formula	space group	case	theory	remark	result	experiment
GePb$_{4}$Sn$_{3}$	Cmm2	+3.6% uniaxial strain along [001]	r²SCAN+SOC	-	V/N 37 A^3/atom	-
Co$_{4}$NiPt	P6/mmm	at 6 GPa	r²SCAN+rVV10	-	net spin moment 1.5 μB/atom	-
MoS$_{6}$Se$_{2}$Sn$_{3}$	C2/m	-	PET-OMat-S (machine-learned potential)	-	G$_{H}$ 21.26 GPa; polycrystalline Young's modulus (Hill) 52.19 GPa; Poisson's ratio (Hill) 0.227; longitudinal sound speed in the polycrystalline material 3.695 km s⁻¹; shear sound speed (polycrystalline) 2.196 km s⁻¹; θ$_{D}$ from elastic constants 247.0 K	-
PbSc2RuO6	R3	+2% biaxial strain in the (0001) plane	LDA	-	net spin moment 0.2 μB/atom	-
AgCl$_{4}$Li$_{3}$	I-42m	-	GGA-PBEsol	-	calculated band gap E$_{g}$ 3.6 eV	-
AlIn$_{6}$P$_{6}$Sb	R3m	-	MACE-MPA-0 (machine-learned potential)	-	V/N 27 A^3/atom	-
Ge$_{3}$SnTe$_{4}$	P3m1	-	BEEF-vdW	-	formation energy -0.1 eV atom⁻¹	-
AlGa$_{2}$Hf	I4/mmm	-	r²SCAN	-	ρ 8.569 g/cm3; average nearest-neighbor distance 2.754 Å; cell length a 3.895 Å; cell parameter along the c axis 8.811 Å; mean distance d$_{avg}$ of the 12 nearest atoms from the Hf site 2.878 Å	-
C15 TaV$_{2}$	-	+1.6% biaxial strain in the (111) plane	r²SCAN	-	cell length a 7.125 Å; ρ 10.40 g/cm3; average nearest-neighbor distance 2.625 Å; distance from tantalum to the closest atom in its first coordination shell 2.903 Å; longest Ta bond length in the first coordination shell 3.109 Å; ε$_{⊥}$ (normal to the (111) plane) -2.238 %	unstrained TaV2 (Fd-3m): a = 7.16 Å (diffraction)
Al$_{4}$GaNi	P4/mmm	-	LAK	-	density of electronic states g(E) within roughly 0.2 eV on either side of the Fermi level 0.233 states/eV per atom	-
F$_{6}$TlZn	P-1	on the lattice of HgTlF6	rVV10	-	lowest zone-center optical phonon frequency (negative if imaginary) 76.30 cm^-1	-
HfNi$_{6}$Ta	P-6m2	-	HSE	-	density of electronic states g(E) within roughly 0.2 eV on either side of the Fermi level 0.258 states/eV per atom; G$_{H}$ 96.80 GPa; polycrystalline Young's modulus (Hill) 253.0 GPa; c$_{11}$ 376.1 GPa; c$_{12}$ 147.9 GPa; c$_{13}$ 132.4 GPa	-
Ga$_{2}$SSe$_{2}$	Imm2	-	PET-MAD-S 1.6+D3(BJ) (machine-learned potential)	without LO-TO splitting	ω$_{max}$(Γ) 384 cm^-1	-
Ca$_{3}$N$_{2}$	P-3m1	-1.2% biaxial strain in the (10-10) plane	GGA-PBEsol	without LO-TO splitting	ω$_{max}$(Γ) 414 cm^-1	-
NO$_{2}$SrTa	I4cm	-	HSE	-	V/N 13 A^3/atom	-
Cd$_{3}$SSe$_{3}$TeZn$_{2}$	Cm	-1% uniaxial strain along [010]	CHGNet 0.3.0+D3(BJ) (machine-learned potential)	-	lowest zone-center optical phonon frequency (negative if imaginary) 19.95 cm^-1	-
SrMg2H6	P4/mmm	-	GGA-PBEsol	-	V/N 13 A^3/atom	-
BaBr$_{2}$HgO$_{2}$Pb	Cm	-	GGA-PBEsol	-	θ$_{D}$ from elastic constants 164.4 K	-
Ag$_{2}$AsS$_{3}$	Imm2	-4.5% biaxial strain in the (100) plane	HSE	doubtful: it relaxed to a cell whose proportions differ from the given one's by over 8%	density of electronic states g(E) within roughly 0.2 eV on either side of the Fermi level 0.183 states/eV per atom; energy difference ΔE with respect to the unstrained lattice 25.07 meV atom⁻¹; average in-plane stress (tensile positive) -3.898 GPa	-
AgLiNaSb	P6$_{3}$mc	-0.5% biaxial strain in the (0001) plane	PET-OMat-S (machine-learned potential)	-	V/N 22 A^3/atom	-
Al$_{2}$In$_{3}$P$_{2}$Sb$_{3}$	R3m	+3% biaxial strain in the (0001) plane	GAM	-	V/N 32 A^3/atom	-
LiBaBi	P-6m2	-	HSE06@PBE	-	calculated band gap E$_{g}$ 0.9 eV	-
GaIn$_{3}$S$_{4}$Te$_{2}$	Cm	-	GGA-PBEsol	-	V/N 30 A^3/atom	-
Ba2MgIn3	Cm	-	SevenNet-l3i5 (machine-learned potential)	-	V/N 34 A^3/atom	-
Ti2Pd2LiAg	Amm2	-	r²SCAN+D3(BJ)-ATM	-	V/N 15 A^3/atom	-
CsMnO$_{4}$Rb$_{2}$	I-4	on the lattice of CsRb2ReO4	GGA-PBEsol	-	net spin moment 0.2 μB/atom	-
B11 AuTi	-	+2.4% uniaxial strain along [001]	rev-vdW-DF2	-	V/N 17 A^3/atom	unstrained AuTi (Pm-3m): volume = 17.23 Å³/atom (diffraction)
Hg$_{2}$MgSe$_{3}$	Cmc2$_{1}$	-	GGA-PBEsol	-	formation energy -0.5 eV atom⁻¹	-
MgMn$_{2}$P$_{2}$	P-3m1	-	HSE	doubtful	G$_{H}$ 27.16 GPa; polycrystalline Young's modulus (Hill) 72.08 GPa; c$_{11}$ 120.0 GPa; c$_{12}$ 63.10 GPa; c$_{13}$ 39.11 GPa; c$_{33}$ 107.7 GPa	-
GeLa$_{2}$O$_{9}$Ti$_{2}$	C2/m	-	HISS	doubtful	harmonic average of the effective mass of holes over crystal directions 2.704 m_e	-
K$_{2}$S$_{4}$SnSr	I-42m	-4.5% biaxial strain in the (001) plane	GGA-PBEsol	without LO-TO splitting	ω$_{max}$(Γ) 328 cm^-1	-
Mo3Zn	Pm-3n	-	HSE	-	calculated band gap E$_{g}$ 0.0 eV	-